Calculated properties

- Na3HF2 (#71): HSE06 hybrid DFT (remark: doubtful: it includes the strain energy of another functional's geometry) formation energy -2.0 eV per atom
- Sb2SO6 (#15), under biaxial strain of -1.5% in the (010) plane: PBE0-1/3 computed VBM–CBM gap 5.7 eV
- PtRuO4 (#65), under biaxial strain of +2.4% in the (001) plane: HISS (remark: doubtful: the run may have ended in a false, metastable or unconverged electronic or spin state) lowest zone-centre optic mode frequency (negative when imaginary) -987.6 cm^-1
- Sn3O4 (P21/c): optB86b-vdW (remark: doubtful: it includes the strain energy of another functional's geometry) formation energy -1.6 eV per atom
- RbY2TlS4 (P-6m2): r2SCAN meta-GGA formation energy -2.0 eV per atom
- KLi2CuO2 (I4/mmm): SOGGA lowest zone-centre optic mode frequency (negative when imaginary) -48.52 cm^-1
- InAuPtCa (#160), lattice fixed to that of SrPtAuIn: HSE06 hybrid DFT computed VBM–CBM gap 0.0 eV
- VSbO5 (P4/nmm): HSE06+D3 cell volume per atom 14 Å^3/atom
- AuRuF6 (#148): r²SCAN+rVV10 (remark: not the ground state; doubtful: the gap is so narrow that the bands may be inverted) m_h* (harmonic average over directions) 0.731 mₑ
- ordered Ba0.5Sr0.5MoO4 (#6), under biaxial strain of -1.6% in the (100) plane: r2SCAN meta-GGA lowest zone-centre optic mode frequency (negative when imaginary) 45.61 cm^-1
- GeSi6C (R3m), at 10 GPa: GFN1-xTB (tight binding) density of electronic states g(E) within roughly 0.2 eV on either side of the Fermi level 0.084 states/eV per atom
- GaCu4Hf (#216): HISS+SOC cell volume per atom 14 Å^3/atom
- CrAs2 (C2/m), +4.5% uniaxial strain along [001]: HSEsol energy difference ΔE with respect to the unstrained lattice 24.88 meV atom⁻¹, σ (uniaxial, tension positive) 12.23 GPa
- MoTaSi (#63): BLYP density of electronic states g(E) within roughly 0.2 eV on either side of the Fermi level 0.515 states/eV per atom
- ordered Sr0.75Ca0.25Br2 (#139), +3% strain along the [001] axis, no transverse cell relaxation: GW (G0W0@r²SCAN) computed E_g^dir 6.155 eV
- CdAgLaP2 (#156): SCAN formation energy -0.8 eV per atom
- ordered Mg0.75Zn0.25Se0.75Te0.25 (#6), lattice fixed to that of Cd3ZnSe3Te: HISS computed VBM–CBM gap 3.0 eV
- normal spinel magnesium aluminate, +2.4% strain along the [111] axis, no transverse cell relaxation: r2SCAN meta-GGA (remark: without LO-TO splitting) ω_max(Γ) 750 cm^-1 [measured: unstrained MgAl2O4 (cubic spinel, Fd-3m): highest zone-centre phonon 768 cm⁻¹ (single crystal, confocal Raman)]
- H4SnP2F2 (C2/m), -2% biaxial strain in the (001) plane: rVV10 lowest zone-centre optic mode frequency (negative when imaginary) 40.31 cm^-1
- Mo3Nb2Ti (#38): MS1 density of electronic states g(E) within roughly 0.2 eV on either side of the Fermi level 0.973 states/eV per atom
- Au2MgF8 (#12), under biaxial strain of -3% in the (001) plane: HSE06+D3(BJ) (remark: without LO-TO splitting) ω_max(Γ) 667 cm^-1
- InWO4 (#14), uniaxially strained by -3.6% along [100]: r2SCAN meta-GGA cell volume per atom 12 Å^3/atom
- ordered Al0.5In0.5F2 (#15): r²SCAN+rVV10 cell volume per atom 13 Å^3/atom
- BiInCdMg (#47): DFT-LDA cell volume per atom 24 Å^3/atom
- ordered Al0.5In0.5Sb (#115): GGA-PBEsol mean κ_lat (T = 300 K) 13.35 W m⁻¹ K⁻¹, phonon thermal conductivity perpendicular to the c-axis at room temperature 14.11 W m⁻¹ K⁻¹, κ_L,c(300 K) 11.84 W m⁻¹ K⁻¹, average lattice thermal conductivity of the isotopically pure crystal at room temperature 13.43 W m⁻¹ K⁻¹
- MgSiO3 (magnesium metasilicate) (#12), under biaxial strain of +2.4% in the (001) plane: GGA-PBEsol computed VBM–CBM gap 4.2 eV [measured: unstrained MgSiO3 (enstatite, Pbca): band gap 8.8 eV (300 K, normal-incidence specular reflectance)]
- LaAg2Al2 (I4/mmm), +0.75% biaxial strain in the (110) plane: r2SCAN meta-GGA (remark: without LO-TO splitting) ω_max(Γ) 327 cm^-1
- CuNi2Si (#139): GGA-PBEsol Θ_D (elastic) 439.9 K
- NbAsP (P-1): TM cell volume per atom 17 Å^3/atom
- RbCsS (#194): PET-OMAD-S (machine-learned potential) (remark: without LO-TO splitting) ω_max(Γ) 177 cm^-1
- AsTe3 (#47), lattice fixed to that of SbTe3: DFT-LDA (remark: without LO-TO splitting) ω_max(Γ) 155 cm^-1
- InGa3N4 (R3m): GGA-PBEsol (remark: doubtful) low-frequency dielectric constant 12